Computed values

formula  space group  functional  remark  result  lab value
Rb3MnFeSe4  Cmm2  r2SCAN  -  largest atomic moment 3.94 μB; magnetisation 0.00 T; lead of parallel spins over the best other order -408 meV per magnetic atom  -
NaCrPO$_{4}$  P$\bar{1}$, No. 2  r2SCAN+U+rVV10  -  largest atomic moment 3.05 μB; magnetisation 0.00 T; lead of parallel spins over the best other order -6 meV per magnetic atom  -
Ba$_{2}$V$_{3}$F$_{12}$  R3, No. 146  r2SCAN  -  largest atomic moment 2.09 μB; magnetisation 0.13 T; lead of parallel spins over the best other order -2.2 meV per magnetic atom  -
GdCr$_{2}$  C2, No. 5  r2SCAN+rVV10  -  largest atomic moment 7.18 μB; magnetisation 0.00 T; size of the spin polarisation at Fermi level 0.0 %; lead of parallel spins over the best other order -400 meV per magnetic atom  -
CoThV$_{2}$O$_{8}$  I$\bar{4}$m2, No. 119  r2SCAN+U  the magnetic order is undecided  largest atomic moment 2.73 μB; magnetisation 0.22 T; lead of parallel spins over the best other order 0.0 meV per magnetic atom  -
Gd$_{2}$FeB$_{6}$  Pmma, No. 51  PBE  -  largest atomic moment 6.89 μB; magnetisation 1.72 T; size of the spin polarisation at Fermi level 54 %; lead of parallel spins over the best other order 1 meV per magnetic atom  -
MgVCl4  P2/m  r2SCAN+U  -  largest atomic moment 2.41 μB; magnetisation 0.00 T; lead of parallel spins over the best other order -114 meV per magnetic atom  -
FeRh$_{2}$BO$_{6}$  Pnma, No. 62  r2SCAN+U  -  largest atomic moment 3.80 μB; magnetisation 0.00 T; lead of parallel spins over the best other order -7 meV per magnetic atom  -
Fe3NiSi4  R3  r2SCAN  -  largest atomic moment 0.76 μB; magnetisation 0.29 T; size of the spin polarisation at Fermi level 51 %; lead of parallel spins over the best other order 20 meV per magnetic atom  -
BeCoSiO$_{4}$  I2$_{1}$2$_{1}$2$_{1}$, No. 24  r2SCAN+U  -  largest atomic moment 2.52 μB; magnetisation 0.00 T; lead of parallel spins over the best other order -0.7 meV per magnetic atom  -
MnO$_{2}$  R$\bar{3}$m, No. 166  r2SCAN+U  the magnetic order is undecided  largest atomic moment 2.71 μB; lead of parallel spins over the best other order 0.0 meV per magnetic atom  MnO2 (rutile, P42/mnm): ordered moment 2.34 μB (for Mn, neutron scattering)
ZnMn2O4  I41/amd  HSE06  -  largest atomic moment 3.30 μB; magnetisation 0.00 T; lead of parallel spins over the best other order -51 meV per magnetic atom  -
TaCo2Be  Fm-3m  r2SCAN  -  largest atomic moment 1.12 μB; magnetisation 0.00 T; size of the spin polarisation at Fermi level 0.0 %; lead of parallel spins over the best other order -46 meV per magnetic atom  -
CdFeF$_{4}$  P2$_{1}$/c, No. 14  r2SCAN+U  -  largest atomic moment 3.47 μB; magnetisation 0.00 T; lead of parallel spins over the best other order -10.8 meV per magnetic atom  -
K6Mn7Sb3O18  P-1  r2SCAN+U  -  largest atomic moment 4.24 μB; magnetisation 0.00 T; lead of parallel spins over the best other order -19 meV per magnetic atom  -
NiFe$_{3}$O$_{6}$  R3, No. 146  r2SCAN+U  the magnetic order is undecided  largest atomic moment 3.89 μB; magnetisation 0.23 T; size of the spin polarisation at Fermi level 100 %; lead of parallel spins over the best other order -141 meV per magnetic atom  -